orthorhombic GdPt$_{3}$Cd$_{4}$ (Immm, no. 71) / r²SCAN / cell volume per atom: 20.3 A^3/atom
Mn3Fe2Si3 (P63/mcm) / r²SCAN / cell volume per atom: 12.2 A^3/atom
cubic ordered In$_{0.75}$Ga$_{0.25}$P (P-43m, no. 215) / r²SCAN / cell volume per atom: 24.3 A^3/atom
TlCuFe2Te4 (No. 42) / r²SCAN+rVV10 / cell volume per atom: 32.6 A^3/atom
cubic CaMn$_{3}$Ge$_{4}$O$_{12}$ (Im-3, no. 204) / r²SCAN / cell volume per atom: 9.9 A^3/atom
hexagonal CsPaTe$_{3}$ (P6$_{3}$/mmc, no. 194) / r²SCAN+rVV10 / cell volume per atom: 42.2 A^3/atom
trigonal K$_{2}$PtF$_{6}$ (P-3m1, no. 164) / r²SCAN / cell volume per atom: 14.7 A^3/atom [observed: volume = 14.81 Å³/atom (diffraction)]
rhombohedral Hf$_{3}$B$_{2}$N$_{2}$ (R-3m, no. 166) / GGA-PBE / cell volume per atom: 11.0 A^3/atom
rhombohedral MgPd(CN)$_{2}$ (R-3m, no. 166) / r²SCAN / cell volume per atom: 12.3 A^3/atom
YTeCl (P4/nmm) / r²SCAN+rVV10 / cell volume per atom: 25.2 A^3/atom
beta-Li$_{3}$N / GGA-PBE / cell volume per atom: 8.6 A^3/atom [observed: Li3N (P6/mmm): volume = 11.36 Å³/atom (diffraction)]
orthorhombic Ti$_{5}$Cu$_{7}$B$_{8}$ (Pmmm, no. 47) / GGA-PBE / cell volume per atom: 10.2 A^3/atom
monoclinic Li$_{2}$SiTeO$_{6}$ (C2, no. 5) / r²SCAN / cell volume per atom: 10.1 A^3/atom
orthorhombic RhO$_{2}$H (Pnnm, no. 58) / r²SCAN / cell volume per atom: 9.2 A^3/atom
cubic KBa$_{3}$GeCl$_{3}$ (Pm-3m, no. 221) / HSEsol / cell volume per atom: 33.8 A^3/atom
CrSnSbO6 (P42nm) / r²SCAN+U / cell volume per atom: 11.2 A^3/atom
rhombohedral NaMo$_{4}$S$_{8}$ (R3m, no. 160) / r²SCAN / cell volume per atom: 20.6 A^3/atom
orthorhombic Cs$_{2}$Cd$_{3}$Te$_{4}$ (Ibam, no. 72) / GGA-PBE / cell volume per atom: 40.7 A^3/atom [observed: volume = 37.08 Å³/atom (diffraction)]
Bi2Te2Se (P-3m1) / r²SCAN+D4 / cell volume per atom: 33.2 A^3/atom
(Cl2)2·H2O (Fdd2) / r²SCAN+D4 / cell volume per atom: 19.7 A^3/atom
monoclinic NaBr$_{2}$ (C2/m, no. 12) / r²SCAN / cell volume per atom: 30.6 A^3/atom
Na4ScO2F3 (P63mc) / r²SCAN / cell volume per atom: 11.9 A^3/atom
tetragonal NdMn$_{4}$Al$_{8}$ (I4/mmm, no. 139) / r²SCAN / cell volume per atom: 15.9 A^3/atom
tetragonal Rb$_{4}$HfS$_{4}$ (P-42$_{1}$c, no. 114) / GGA-PBE / cell volume per atom: 35.8 A^3/atom
orthorhombic PbFeU$_{6}$O$_{16}$ (Immm, no. 71) / r²SCAN+U+rVV10 / cell volume per atom: 13.0 A^3/atom
tetragonal ordered Ta$_{0.5}$Nb$_{0.5}$N (I-4, no. 82) / r²SCAN / cell volume per atom: 10.7 A^3/atom
rhombohedral PbZrO$_{3}$ (R3c, no. 161) / GGA-PBE / cell volume per atom: 14.8 A^3/atom [observed: PbZrO3 (Pbam): volume = 14.25 Å³/atom (300 K, diffraction)]
Fe5Ti3O12 (P1) / r²SCAN+U / cell volume per atom: 10.5 A^3/atom
Fe2F7 (P21) / r²SCAN+U / cell volume per atom: 12.7 A^3/atom
monoclinic CsCuHgS$_{2}$ (Cm, no. 8) / r²SCAN / cell volume per atom: 26.0 A^3/atom
KLiAl2S4 (P21) / r²SCAN+rVV10 / cell volume per atom: 22.8 A^3/atom
orthorhombic Na$_{2}$IrO$_{4}$ (Pbam, no. 55) / r²SCAN / cell volume per atom: 12.1 A^3/atom